Q: What does r2SCAN give for NaLiRaSnSe4 in I-4?
A: The mean atomic volume is 29.5 Å³ per atom.

Q: What does r²SCAN+D3(BJ)-ATM give for C10H10I4N2Zn in P2_1/c?
A: The mean atomic volume is 15.9 Å³ per atom.

Task: estimate the PBEsol result for TaNbMo8 in P4/m (+0.5% biaxial strain in the (100) plane).
Answer: mean atomic volume 15.8 Å³ per atom

Task: estimate the PET-MAD-S 1.6 (machine-learned potential) result for PbPt6Ta in Amm2 (+1% (100) biaxial strain).
Answer: mean atomic volume 16.7 Å³ per atom

Task: estimate the PET-OMat-S (machine-learned potential) result for Mg2Cd3S3Se2 in R3m.
Answer: mean atomic volume 26.4 Å³ per atom

Task: estimate the r²SCAN+rVV10 result for S7Sn3TeTi in P3m1 (+2.4% uniaxial deformation along [11-20]).
Answer: mean atomic volume 23.5 Å³ per atom

Task: estimate the PET-OMat-S (machine-learned potential) result for Au2Pb in Fd-3m.
Answer: mean atomic volume 22.2 Å³ per atom
Experiment gives it a volume of 20.75 Å³/atom (diffraction).

Task: estimate the optB88-vdW result for O in I4/mmm (at 4 GPa).
Answer: mean atomic volume 9.7 Å³ per atom

Q: What does HSE06 give for tetragonal CaO4W?
A: The mean atomic volume is 13.2 Å³ per atom.
In the lab, it shows a volume of 13.03 Å³/atom (diffraction).

Q: What does r2SCAN give for RaCr2Bi2 in I4/mmm (+1% biaxial strain in the (110) plane)?
A: The mean atomic volume is 30.6 Å³ per atom.

Q: What does MACE-MPA-0 (machine-learned potential) give for Fe4CoPb2 in R-3m?
A: The mean atomic volume is 15.5 Å³ per atom.

Task: estimate the PBEsol result for AlAuSeTe in P4mm.
Answer: mean atomic volume 21.7 Å³ per atom

Q: What does PBEsol give for Ti3Al2Cu in P-3m1?
A: The mean atomic volume is 15.2 Å³ per atom.

Q: What does PET-OMat-S (machine-learned potential) give for PbU in I4_1/amd?
A: The mean atomic volume is 27.3 Å³ per atom.
In the lab, it shows a volume of 27.57 Å³/atom (diffraction).

Q: What does GAM give for Fe6GaGe in P4/mmm?
A: The mean atomic volume is 12.5 Å³ per atom.

Task: estimate the rVV10 result for O2Ta in P-3m1.
Answer: mean atomic volume 12.8 Å³ per atom
In the lab, O2Ta (I41/a) shows a volume of 11.31 Å³/atom (diffraction).